Calculated properties

We ran r2SCAN+rVV10 on ZnInGaSe4 [I-4, No. 82] and found that its static relative permittivity is 10.
When laitakarite (Bi4Se3) is calculated with optB86b-vdW, the mean atomic volume is 30 Å^3/atom. When it is measured, the volume is 30.08 Å³/atom (diffraction).
We ran r2SCAN+rVV10, from the Fermi surface on Ac3Si3F2 [Cmcm, No. 63] and found that its ⟨ω_p⟩ is 2.27 eV.
We ran a learned potential, Reuss's bound at 300 K, on a structure that the potential relaxed and DFT didn't on Ni3Ga4Al3 [Im-3m, No. 229] and found that its Reuss bulk modulus at 300 K from a machine-learning interatomic potential is 108.7 GPa.
When LiCdInS2 [P3m1, No. 156] is calculated with GGA-PBEsol, the static relative permittivity is 11.
We ran r2SCAN+rVV10 on zincblende SnS and found that its volumetric mass density is 3.74 g/cc, its signed distance to the hull of all other phases (positive above) is 445 meV/atom, its cohesion energy is 3.35 eV per atom and its electronic DOS g(E_F) is 0.07 per eV per atom. In experiments on SnS (Pnma), the cohesive energy is 682 kJ/mol (heats of formation). In experiments on SnS (herzenbergite, Pnma), the density is 5.197 g/cm³ (calculated from cell, X-ray).
When cubic perovskite RbNbO3 is calculated with HSE06 hybrid DFT, the ΔH_f is -2.5 eV per atom.
When Rb2Ni3S4 [Fmmm, No. 69] is calculated with r2SCAN, of the electrons alone, at long wavelengths, the refraction index is 2.486 and the linear birefringence is 0.661.
When KTlF2 [P4/mmm, No. 123] is calculated with optB86b-vdW, the magnetic moment is 0.0 μB/atom.
When Cs2Au3Zn3 [P3m1, No. 156] is calculated with r2SCAN meta-GGA, the mean atomic volume is 29 Å^3/atom.
When NiAs2 [Fm-3m, No. 225] (wavelength: 633, thickness: 10) is calculated with PBEsol, from the optical spectrum, the Drude plasma frequency is 4.95 eV.
We ran r2SCAN meta-GGA on Sc2W2AlC2N [P63/mmc, No. 194] and found that its mean atomic volume is 13 Å^3/atom.
We ran HSE06 hybrid DFT on K3Co(OH)6 [R-3c, No. 167] and found that its calculated E_g is 5.1 eV.
We ran r2SCAN+rVV10 with independent particles and HSE06's gap, where absorption reaches 1 per μm on sulvanite-type Cu3TaTe4 (gap: HSE06, wavelength: 1550, thickness: 500) (remark: by direct transitions alone, 0.55 eV above the indirect gap) and found that its absorption onset (α = 1 μm⁻¹) is 2.28 eV.
We ran phonons alone in PBEsol, at 300 K on Li4ZnAl [P3m1, No. 156] and found that its 300 K mean free path of conduction electrons is 9.2 nm.
When YAlCO [R-3m, No. 166] is calculated with r2SCAN+rVV10, the volumetric mass density is 4.50 g/cc and the cohesion energy is 6.54 eV per atom.
When zinc-blende BP [F-43m] is calculated with r2SCAN meta-GGA, the effective mass of electrons is 0.32 m₀. Measurements on it find an electron mass of 0.67 m_e (zincblende, 300 K).
When zincblende RuC is calculated with PBEsol, at 300 K with vibrations, the atomic volume at 300 K with phonon contributions (PBEsol) is 11.52 Å^3/atom.
When Rb10CdBr12F48 [P422] is calculated with r2SCAN+rVV10, the volumetric mass density is 3.61 g/cc, the signed distance to the hull of all other phases (positive above) is 14 meV/atom and the cohesion energy is 2.69 eV per atom.
When Rb2CaCl4 [I4/mmm, No. 139] is calculated with r2SCAN+rVV10, the mean atomic volume is 33 Å^3/atom.
We ran r2SCAN+rVV10 on NaSmSe2 [R-3m, No. 166] and found that its minimum directional electron effective mass is 0.44 m₀, its electron effective mass in the heaviest direction is 0.62 m₀, its conduction-band density of states effective mass is 1.24 m₀, its energy separation to the next conduction band at the CBM is 2.99 eV, its smallest vertical gap to the next band up among states near the conduction band edge is 2.43 eV and its hole effective mass in the lightest direction is 0.97 m₀.
We ran r2SCAN+rVV10 on marcasite-type OsSb2 and found that its frequency ω of the phonon with the highest Raman intensity is 183 1/cm, its dS/dΩ of the strongest Raman line with ω > 50 cm⁻¹ is 3906.7 10⁻⁹ per cm and steradian, its total Raman dS/dΩ (non-LO modes with ω > 50 cm⁻¹) is 6819.2 10⁻⁹ per cm and steradian, its area fraction of the most intense Raman band among all bands above 50 cm⁻¹ (excluding longitudinal modes) is 57 % and its highest zone-centre vibrational wavenumber excluding the longitudinal-optical (LO) shift is 235 1/cm.
We ran r2SCAN meta-GGA on CoBe3 [Pm-3m, No. 221] and found that its ΔH_f is -0.2 eV per atom.
When CeCoSi [P-62m, No. 189] is calculated with phonons alone in r2SCAN, at 300 K, the electron mean free path λ at 300 K (r2SCAN) is 4.1 nm.